{"compound": "L21 SmCu₂In", "method": "DFT-r2SCAN", "V/N [Å3/atom]": 18.5, "lab value": "volume 19.07 Å³/atom (diffraction)"}
{"compound": "Nb2WSi2", "space_group": "P4/mbm", "system": "(221) surface", "method": "DFT-r2SCAN", "work function [eV]": 4.38}
{"compound": "In₂GeTe₆", "space_group": "C2/c", "method": "r²SCAN+rVV10", "V/N [Å3/atom]": 37.6}
{"compound": "Rh₂FeAl intermetallic", "space_group": "Fm3̄m", "system": "(211) slab", "method": "DFT-r2SCAN", "γ_surf [J/m^2]": 2.33}
{"compound": "M-type GdTaO4", "space_group": "C2/c", "method": "DFT-r2SCAN", "shear modulus [GPa]": 73, "Young's modulus [GPa]": 190}
{"compound": "silver cadmium gallium sulfide (AgCd₂GaS₄)", "space_group": "Pmn2₁", "method": "G₀W₀@r²SCAN, with spin-orbit coupling where it matters, averaged at 300 K, over all directions", "average hole effective mass (G0W0) [m₀]": 1.05}
{"compound": "La3Bi2Te", "space_group": "C2/m", "method": "DFT-r2SCAN", "r2SCAN square-wire resistivity ρ (w = 8 nm, T = 300 K) [μΩ cm]": 64.7}
{"compound": "holmium gallium germanide (Ho₄GaGe₃)", "space_group": "Pmm2", "method": "DFT-r2SCAN", "shear modulus [GPa]": 61, "Young's modulus [GPa]": 149}
{"compound": "calcium molybdenum nitride (CaMoN₃)", "space_group": "C2/m", "method": "DFT-r2SCAN", "lattice contribution to the thermal conductivity along a at 300 K (Boltzmann transport, r2SCAN functional) [W m⁻¹ K⁻¹]": 4.96, "BTE-calculated b-direction phonon thermal conductivity κ_ph at 300 K in r2SCAN [W m⁻¹ K⁻¹]": 9.88, "lattice thermal conductivity κ_L in the c direction at 300 K from the phonon BTE with the r2SCAN functional [W m⁻¹ K⁻¹]": 6.63, "Λ_50 at 300 K (phonon BTE, r2SCAN) [nm]": 24.8, "average lattice thermal conductivity κ_L at 300 K without isotope scattering (Boltzmann transport equation, r2SCAN) [W m⁻¹ K⁻¹]": 7.20, "τ_4ph⁻¹/τ_tot⁻¹ for heat-carrying modes (r2SCAN-BTE, T = 300 K) [%]": 8.9}
{"compound": "LaMgGeSi", "space_group": "I41/amd", "method": "DFT-r2SCAN", "net magnetization [Bohr magnetons per atom]": 0.00}
{"compound": "TiV2N", "space_group": "P4/nmm", "method": "DFT (LDA)", "dimensionless spin-fluctuation-mediated repulsion μₛ": 0.36}
{"compound": "beta-Nb₂C", "system": "(112̄2) slab", "method": "DFT-r2SCAN", "work function [eV]": 3.68}